Q: What does r²SCAN+rVV10 give for La3SCl3 (space group I4132)?
A: The volume is 27 Å³ per atom.

Task: estimate the r²SCAN+rVV10 result for CsNa2P (space group Pmmn).
Answer: volume 31 Å³ per atom

Task: estimate the r²SCAN+U result for Na2Ti3Cl8 (space group R-3m).
Answer: volume 25 Å³ per atom
Measurements on it find a volume of 24.20 Å³/atom (diffraction).

Q: What does DFT (r2SCAN) give for Mg2MnFe3 (space group P63/mmc)?
A: The volume is 15 Å³ per atom.

Task: estimate the r²SCAN+U result for CrSb3(PO4)6 (space group R3).
Answer: volume 13 Å³ per atom

Q: What does vdW-DF3-opt2 give for Ir3Pt (space group R-3m)?
A: The volume is 15 Å³ per atom.

Q: What does DFT (r2SCAN) give for Li2PbMgO4 (space group Pmn21)?
A: The volume is 12 Å³ per atom.

Q: What does DFT (r2SCAN) give for Sr2BiTaO6 (space group C2/m)?
A: The volume is 15 Å³ per atom.

Q: What does DFT (r2SCAN) give for Mg3Hg2Se5 (space group Imm2)?
A: The volume is 27 Å³ per atom.

Task: estimate the DFT (r2SCAN) result for Tb3P2S (space group Immm).
Answer: volume 23 Å³ per atom

Task: estimate the r²SCAN+rVV10 result for MgPdBi (space group F-43m).
Answer: volume 22 Å³ per atom

Task: estimate the DFT (r2SCAN) result for Ni5SnSe2 (space group I4/mmm).
Answer: volume 16 Å³ per atom

Q: What does r²SCAN+rVV10 give for AcPtGe3 (space group I4mm)?
A: The volume is 21 Å³ per atom.

Task: estimate the r²SCAN+U result for LiVOF3 (space group P21).
Answer: volume 12 Å³ per atom

Q: What does r²SCAN+U give for MgCd2(PO4)2 (space group P-1)?
A: The volume is 13 Å³ per atom.

Task: estimate the hybrid DFT (HSE06) result for In2TiO5 (space group Pnma).
Answer: volume 12 Å³ per atom

Task: estimate the DFT (PBEsol) result for NdNiSiN (space group P4/nmm).
Answer: volume 14 Å³ per atom

Task: estimate the DFT (r2SCAN) result for Sm3MnAlS7 (space group P63).
Answer: volume 22 Å³ per atom

Task: estimate the r²SCAN+rVV10 result for SrNbO3 (space group Pnma).
Answer: volume 13 Å³ per atom
Experiment gives it a volume of 13.07 Å³/atom (diffraction).

Task: estimate the DFT (r2SCAN) result for MgAlAsSe (space group R3m).
Answer: volume 24 Å³ per atom

Q: What does hybrid DFT (HSE06) give for SrMg3SiN4 (space group I41/a)?
A: The volume is 12 Å³ per atom.
Measurements on it find a volume of 12.40 Å³/atom (293 K, diffraction).

Task: estimate the DFT (r2SCAN) result for Ca3Al3SbSi2O14 (space group P321).
Answer: volume 12 Å³ per atom

Q: What does rev-vdW-DF2 give for FeSbSe (space group P21/c)?
A: The volume is 18 Å³ per atom.

Q: What does DFT (r2SCAN) give for NbMo3 (space group Fm-3m)?
A: The volume is 16 Å³ per atom.